We ran r²SCAN on In2PAs (P3m1) (+2% biaxial strain in the (0001) plane) and found that its volume is 27.9 Å³ per atom.
When a 2D sheet of BiSbTe3 (in-plane uniaxial ε = -0.75%, ⊥ shortest lattice translation) is calculated with PBEsol, the computed band-gap energy is 0.80 eV.
When Pb3SSe2 (Immm) is calculated with PBEsol, the ΔHf is -0.54 eV per atom.
We ran PBE0@PBE on CdMgSSe (Pmm2) and found that its computed lowest direct bandgap is 3.141 eV.
When Ta2NbRu3 (P4/mmm) is calculated with revPBE, the density of electronic states g(E) within roughly 0.2 eV on either side of the Fermi level is 0.741 states/eV per atom.
We ran RPBE on TiSn3O6 (P4/mmm) (fixed TiPb3O6 cell) and found that its direction-averaged hole mass mh (harmonic mean) is 0.434 mₑ.
When orthorhombic BaI2 (+1.5% uniaxial strain parallel to [100]) is calculated with PBE, the maximum first-shell Ba–neighbour separation r_max is 3.650 Å and the ⟨ε⊥⟩ is -0.531 %.
We ran MACE-MPA-0 (machine-learned potential) on SrPbZr2O6 (Pmm2) ((010) in-plane biaxial strain of +1.6%) and found that its volume is 15.4 Å³ per atom.
When Ga5Al2PAs6 (R3m) is calculated with PBEsol, the lattice parameter a is 3.987 Å, the lattice constant c is 68.31 Å, the crystal density is 4.678 g cm⁻³ and the average nearest-neighbour interatomic distance is 2.432 Å.
We ran PET-OMAD-S (machine-learned potential) on GaB4As5 (Cm) and found that its GH is 84.55 GPa, its aggregate Young's modulus Y (VRH) is 203.9 GPa, its polycrystalline Poisson's ratio ν (Hill average) is 0.206, its HV (empirical estimate) is 12.77 GPa, its polycrystalline longitudinal elastic wave velocity vl is 6.526 km s⁻¹ and its aggregate shear-wave velocity VS is 3.972 km s⁻¹.
When ordered Cs0.5Na1.5S (C2/m) is calculated with PBEsol, the GH is 7.89 GPa and the aggregate Young's modulus Y (VRH) is 20.60 GPa.
When ThNi2 (Fd-3m) is calculated with r²SCAN, the ΔHf is -0.29 eV per atom.
We ran GFN1-xTB (tight binding) on SnSi2Ge3 (Imm2) (-0.5% uniaxial strain parallel to [001]) (remark: without LO-TO splitting) and found that its highest Γ-point phonon frequency is 353 1/cm.
We ran PET-OMAD-S (machine-learned potential) on Li2MgI4 (P-42m) and found that its bulk modulus B is 10 GPa.
When hexagonal InN (-2.25% (10-10) biaxial strain, out-of-plane dimension fixed) is calculated with PBE, the average nearest-neighbour interatomic distance is 2.146 Å, the minimum distance from N to its nearest neighbors is 2.146 Å and the maximum first-shell N–neighbour separation r_max is 2.154 Å.
When fcc Hf is calculated with PBE, the density of electronic states g(E) within roughly 0.2 eV on either side of the Fermi level is 1.496 states/eV per atom, the average electron speed at the Fermi level is 4.433 10⁵ m/s, the Drude plasma energy ħω_p averaged over directions is 6.178 eV and the directionally averaged resistivity–mean free path product is 6.322 10⁻¹⁶ Ω m².
We ran r²SCAN on NiAuIn2 (C2/m) and found that its density of electronic states g(E) within roughly 0.4 eV on either side of the Fermi level is 0.395 states/eV per atom.
We ran r²SCAN+D3(BJ) on HfPtSe4 (C2/m) and found that its volume is 23.7 Å³ per atom.
We ran rev-vdW-DF2 on WVS2Se2 (P-6m2) and found that its density of electronic states g(E) within roughly 0.2 eV on either side of the Fermi level is 0.272 states/eV per atom, its spin polarization near the Fermi level is -5.78 % and its maximum local spin moment is 0.766 Bohr magnetons.
We ran PBE on Li4TeO5 (P-1) and found that its average electron effective mass is 0.66 mₑ.
We ran PBE+U on V2GeO5 (Cmc21) and found that its ΔHf is -2.26 eV per atom.
We ran PBE+U on K4Cu3NiF12 (Im-3m) and found that its ΔHf is -2.44 eV per atom.
When TiSeTe (R3m) (fixed MoSeTe cell) is calculated with rev-vdW-DF2, the density of electronic states g(E) within roughly 0.2 eV on either side of the Fermi level is 0.807 states/eV per atom and the average electron speed at the Fermi level is 2.553 10⁵ m/s.
In the lab, ZrFe2 (Fd-3m) shows a saturation moment per atom of 1.153 μB (single crystal, 4.2 K, saturation magnetization). We ran RPBE on cubic Laves phase ZrFe2 and found that its magnetic moment per atom is 1.00 Bohr magnetons per atom.
When MnBi2SnO6 (Cm) is calculated with HSE06, the computed band-gap energy is 0.00 eV.
When Hf4Tl3 (P6/mmm) is calculated with PET-OMat-S (machine-learned potential) (remark: without LO-TO splitting), the highest Γ-point phonon frequency is 210 1/cm.
We ran PBE+D3(BJ) on Sn4S4Se3Te (P3m1) (+2% uniaxial strain parallel to [11-20]) and found that its ⟨ε⊥⟩ is -0.627 %.
We ran PBE on Ag3CuIn2Sn2 (Pm) ((100) in-plane biaxial strain of +0.8%) and found that its volume is 21.5 Å³ per atom.
We ran PBEsol on RbOs2O6 (Fd-3m) (+3% biaxial strain in the (001) plane, other dimensions held) and found that its density of electronic states g(E) within roughly 0.4 eV on either side of the Fermi level is 0.641 states/eV per atom, its elastic strain energy is 24.28 meV/atom and its average in-plane stress (tensile positive) is 8.646 GPa.
We ran PBE0 on ordered Ge0.5Si0.5C (P3m1) and found that its computed band-gap energy is 3.33 eV.
When TaSi4Ge5 (I-4m2) is calculated with PBEsol, the volume is 21.9 Å³ per atom.
We ran PBE on TaNb2VO10 (Pm) (-1.2% uniaxial strain parallel to [010]) and found that its lattice parameter a is 4.000 Å, its unit-cell parameter b is 3.747 Å, its lattice constant c is 12.84 Å, its crystal density is 4.985 g cm⁻³, its average nearest-neighbour interatomic distance is 1.827 Å and its minimum distance from Ta to its nearest neighbors is 1.843 Å.